DFT results

Pb4V2O21Se6 (Fdd2) by r2SCANh → heat of formation -1.34 eV per atom
Sc2ZnS4 thiospinel by optB86b-vdW → volume 20.5 Å³ per atom
ThO2 (thoria) (Fm-3m) by optB88-vdW → heat of formation -4.19 eV per atom [experiment: formation enthalpy = -1221.7 kJ/mol (298 K)]
monoclinic tungsten(VI) oxide (P21/c) by r2SCAN0 → heat of formation -2.22 eV per atom [experiment: formation enthalpy = -2.184 eV/atom]